Computed values

Task: estimate the DFT (r2SCAN) result for AgAl2Au [P-1] (superlattice period 2 + 2).
Answer: volume 16.9 Å³ per atom

Q: What does hybrid DFT (HSE06) give for MnNNi [P21212] (superlattice period 2 + 2) (remark: doubtful)?
A: The net moment is 0.81 μB per atom.

Task: estimate the optB88-vdW result for AgBiSr [P63mc] (remark: doubtful: it includes the strain energy of another functional's geometry).
Answer: energy of formation -0.66 eV per atom

Q: What does hybrid DFT (HSE06) give for AlBi4InSr2 [P4/mmm] (superlattice period 1 + 1)?
A: The calculated band gap is 0.00 eV.

Task: estimate the hybrid DFT (HSE06) result for CHf2 [P-3m1].
Answer: density of states within about 0.4 eV of the Fermi level 0.497 states/eV per atom

Task: estimate the TPSS result for Hg2OTe [I-42d].
Answer: calculated band gap 0.00 eV

Task: estimate the MACE-MPA-0 (machine-learned potential) result for cubic perovskite CaNbO3 [Pm-3m].
Answer: bulk modulus 191 GPa

Q: What does PET-OMAD-S (machine-learned potential) give for InKSb [C2/m]?
A: The bulk modulus is 21 GPa.

Task: estimate the hybrid DFT (HSE06) result for CdMg2SSe3Zn [Cm] (superlattice period 2 + 2).
Answer: calculated band gap 2.56 eV

Task: estimate the PET-OMat-S (machine-learned potential) result for PdTa2 [P4/nmm].
Answer: shear modulus (Hill average) 62.21 GPa, Young's modulus (Hill average) 167.9 GPa, elastic constant C11 246.3 GPa, elastic constant C12 183.3 GPa, elastic constant C13 144.1 GPa and elastic constant C33 242.5 GPa

Q: What does MS-PBEl give for LuNi4Sb2Y [P-6m2] (superlattice period 1 + 1)?
A: The density of states within about 0.4 eV of the Fermi level is 0.601 states/eV per atom.

Q: What does mBJ give for CMg2 [Fm-3m]?
A: The onset of strong absorption (10 per μm) is 2.985 eV, the reflectance at 589 nm is 24.02 %, the refractive index at 589 nm is 2.923, the extinction coefficient at 589 nm is 0.001, the refractive index at 193 nm is 2.452 and the extinction coefficient at 193 nm is 1.685.

Q: What does DFT (r2SCAN) give for BaN2 [C2/c]?
A: The volume is 18.4 Å³ per atom.
In experiments on BaN2 (C2/c), the volume is 18.39 Å³/atom (295 K, diffraction).

Task: estimate the hybrid DFT (HSE06) result for Gd3InO [Pm-3m].
Answer: density of states within about 0.4 eV of the Fermi level 0.463 states/eV per atom, spin polarisation near the Fermi level 33.98 % and largest spin moment on one atom 7.034 μB

Q: What does DFT (LDA) give for Al2Ca2Ga2GeSn [Cmm2] (superlattice period 2 + 2)?
A: The density of states within about 0.4 eV of the Fermi level is 0.428 states/eV per atom.

Q: What does DFT (r2SCAN) give for GaIn3S2Te2 [Pm]?
A: The hole mass (harmonic mean over directions) is 0.645 m_e.

Q: What does PET-OMat-S (machine-learned potential) give for Al2GaInMn4 [P4/mmm] (superlattice period 2 + 2)?
A: The energy of formation is -0.10 eV per atom.

Task: estimate the hybrid DFT (HSE06) result for Li2NbO4Ta [P-6m2] (superlattice period 3 + 3).
Answer: energy of formation -2.52 eV per atom

Task: estimate the SevenNet-0 (machine-learned potential) result for LiCoIrSi [R-3m] (2 + 2 superlattice).
Answer: volume 11.6 Å³ per atom

Q: What does optB88-vdW give for K6OSSe [P3m1] (superlattice period 1 + 1)?
A: The hole mass (harmonic mean over directions) is 1.487 m_e.

Task: estimate the DFT (PBEsol) result for NbTaV4 [F-43m].
Answer: density of states within about 0.4 eV of the Fermi level 1.292 states/eV per atom

Task: estimate the HISS result for Al3Hf2Os [P63/mmc].
Answer: volume 16.6 Å³ per atom

Q: What does DFT (r2SCAN) give for Sc2SeSi [Cmcm]?
A: The lattice constant a is 3.885 Å, the lattice constant b is 21.07 Å, the lattice constant c is 3.761 Å, the density is 4.249 g/cm³, the mean distance to the nearest neighbour is 2.667 Å and the mean distance from Sc to its 6 nearest neighbours is 2.771 Å.

Task: estimate the DFT (r2SCAN) result for Cu6NiPt [P4/nmm] (superlattice period 2 + 2).
Answer: reflectance at 589 nm 66.20 %, refractive index at 589 nm 2.158, extinction coefficient at 589 nm 3.945, refractive index at 193 nm 1.210 and extinction coefficient at 193 nm 1.810